[r2SCAN+D3(BJ)] Al2TeSe (P3m1, no. 156): theoretical density = 3.866 g/cm³, ⟨d_NN⟩ = 2.544 Å, a-axis length = 3.913 Å, c-axis length = 16.88 Å, mean Al-site bond distance (CN = 4) = 2.561 Å
[GGA-PBE] In2GaP3 (Imm2, no. 44): theoretical density = 4.439 g/cm³, ⟨d_NN⟩ = 2.452 Å, a-axis length = 4.099 Å, unit-cell parameter b = 12.31 Å, c-axis length = 5.817 Å, mean P-site bond distance (CN = 4) = 2.516 Å
[GGA-PBEsol] Cd3InGaO6 (R3m, no. 160): theoretical density = 6.491 g/cm³, ⟨d_NN⟩ = 2.143 Å, a-axis length = 3.474 Å, c-axis length = 45.36 Å, mean Ga-site bond distance (CN = 6) = 2.182 Å
[DFT-LDA] cubic BTO: theoretical density = 6.274 g/cm³, ⟨d_NN⟩ = 2.140 Å, a-axis length = 3.952 Å, shortest interatomic distance involving Ti = 1.976 Å; vs experiment: density = 6 g/cm³ (cubic perovskite, approximate), a = 4 Å (cubic perovskite, approximate)
[DFT-LDA] Zn5HgSe6 (P3m1, no. 156): theoretical density = 6.177 g/cm³, ⟨d_NN⟩ = 2.419 Å, a-axis length = 3.978 Å, c-axis length = 19.65 Å, mean Se-site bond distance (CN = 4) = 2.445 Å
[GGA-PBE] HfTa3Si3Ge (Pm): theoretical density = 11.28 g/cm³, ⟨d_NN⟩ = 2.552 Å, a-axis length = 5.082 Å, unit-cell parameter b = 3.839 Å, c-axis length = 6.626 Å, β angle of the conventional unit cell = 90.53 °
[GGA-PBEsol] KScO2 (I4_1/amd, no. 141): theoretical density = 3.495 g/cm³, ⟨d_NN⟩ = 2.121 Å, a-axis length = 4.782 Å, c-axis length = 9.645 Å, mean K-site bond distance (CN = 4) = 2.423 Å; vs experiment: KScO2 (α-NaFeO2 type, R-3m): density = 3.46 g/cm³ (powder)
[GGA-PBEsol] YZrPt2 (Amm2, no. 38): theoretical density = 11.91 g/cm³, ⟨d_NN⟩ = 2.791 Å, a-axis length = 4.366 Å, unit-cell parameter b = 3.520 Å, c-axis length = 10.35 Å, mean Zr-site bond distance (CN = 7) = 2.870 Å
[GGA-PBEsol] lithium bismuthate (LiBiO3) (R3, no. 146): theoretical density = 6.979 g/cm³, ⟨d_NN⟩ = 2.054 Å, a-axis length = 5.442 Å, c-axis length = 29.39 Å
[r2SCAN meta-GGA] LaAl6 (Pm-3m, no. 221): theoretical density = 2.275 g/cm³, ⟨d_NN⟩ = 2.679 Å, a-axis length = 6.033 Å, mean Al-site bond distance (CN = 5) = 2.540 Å
[PBE+D3(BJ)] indium monosulfide (InS) (F-43m, no. 216): theoretical density = 4.050 g/cm³, ⟨d_NN⟩ = 2.694 Å, a-axis length = 6.222 Å, shortest interatomic distance involving In = 2.694 Å; vs experiment: InS (orthorhombic, Pnnm): density = 5.2 g/cm³ (298 K)
[r2SCAN meta-GGA] KInBr2 (P-3m1, no. 164): theoretical density = 3.572 g/cm³, ⟨d_NN⟩ = 3.309 Å, a-axis length = 4.572 Å, c-axis length = 8.057 Å, mean In-site bond distance (CN = 6) = 3.344 Å
[GGA-PBEsol] Sr2SnTiO6 (Fm-3m), -1.2% uniaxial strain along [110]: theoretical density = 5.809 g/cm³, ⟨d_NN⟩ = 2.116 Å, shortest bond length from Ti to its first coordination sphere = 1.936 Å, longest Ti bond length in the first coordination shell = 1.950 Å, mean ε_trans = 0.321 %
[GGA-PBE] In2Ga3Sb5 (C2, no. 5): theoretical density = 5.358 g/cm³, ⟨d_NN⟩ = 2.730 Å, a-axis length = 14.23 Å, unit-cell parameter b = 6.385 Å, c-axis length = 10.07 Å, β angle of the conventional unit cell = 134.8 °
[r2SCAN meta-GGA] SrAgMnAs2 (I-4m2, no. 119): theoretical density = 5.978 g/cm³, ⟨d_NN⟩ = 2.768 Å, a-axis length = 4.202 Å, c-axis length = 12.59 Å, mean Ag-site bond distance (CN = 4) = 2.617 Å
[GGA-PBEsol] zinc-blende ZnSe (F-43m, no. 216), biaxial ε_∥ = -2.25%, (110) plane: theoretical density = 5.495 g/cm³, ⟨d_NN⟩ = 2.412 Å, shortest bond length from Se to its first coordination sphere = 2.412 Å, longest Se bond length in the first coordination shell = 2.429 Å, out-of-plane strain normal to (110) = 1.883 %; vs experiment: unstrained ZnSe (cubic, F-43m): density = 5.26 g/cm³
[rev-vdW-DF2] SnReSe4 (P-6m2): theoretical density = 7.485 g/cm³, ⟨d_NN⟩ = 2.649 Å, a-axis length = 3.586 Å, c-axis length = 12.37 Å, mean Se-site bond distance (CN = 3) = 2.649 Å
[GGA-PBEsol] B1 lanthanum nitride, biaxial ε_∥ = +1%, (001) plane: theoretical density = 6.928 g/cm³, ⟨d_NN⟩ = 2.606 Å, shortest bond length from La to its first coordination sphere = 2.606 Å, longest La bond length in the first coordination shell = 2.652 Å, out-of-plane strain normal to (001) = -0.754 %; vs experiment: unstrained LaN (Fm-3m): density = 6.73 g/cm³
[GGA-PBE] hcp elemental silver: theoretical density = 10.03 g/cm³, ⟨d_NN⟩ = 2.931 Å, a-axis length = 2.931 Å, c-axis length = 4.801 Å, shortest interatomic distance involving Ag = 2.931 Å; vs experiment: a = 2.93, c = 4.79 Å (diffraction); Ag (Fm-3m): density = 10.5 g/cm³ (bulk)
[GGA-PBEsol] RuRhCo2 (R-3m, no. 166): theoretical density = 11.13 g/cm³, ⟨d_NN⟩ = 2.541 Å, a-axis length = 2.590 Å, c-axis length = 24.79 Å, mean Ru-site bond distance (CN = 12) = 2.561 Å
[GGA-PBE] CoAl2Cu (P-6m2, no. 187): theoretical density = 5.614 g/cm³, ⟨d_NN⟩ = 2.504 Å, a-axis length = 2.743 Å, c-axis length = 8.010 Å, mean Al-site bond distance (CN = 12) = 2.648 Å
[PBE+D3(BJ)] InGaS2 (P-6m2, no. 187): theoretical density = 4.348 g/cm³, ⟨d_NN⟩ = 2.441 Å, a-axis length = 3.729 Å, c-axis length = 15.78 Å, mean S-site bond distance (CN = 3) = 2.441 Å
[GGA-PBEsol] Sr2AlVO6 (P4/mmm): theoretical density = 5.298 g/cm³, ⟨d_NN⟩ = 2.018 Å, a-axis length = 3.792 Å, c-axis length = 7.610 Å, mean Al-site bond distance (CN = 6) = 1.922 Å
[GGA-PBEsol] Ga3PAsSb (P3m1, no. 156): theoretical density = 5.114 g/cm³, ⟨d_NN⟩ = 2.433 Å, a-axis length = 4.055 Å, c-axis length = 9.959 Å, mean Ga-site bond distance (CN = 4) = 2.488 Å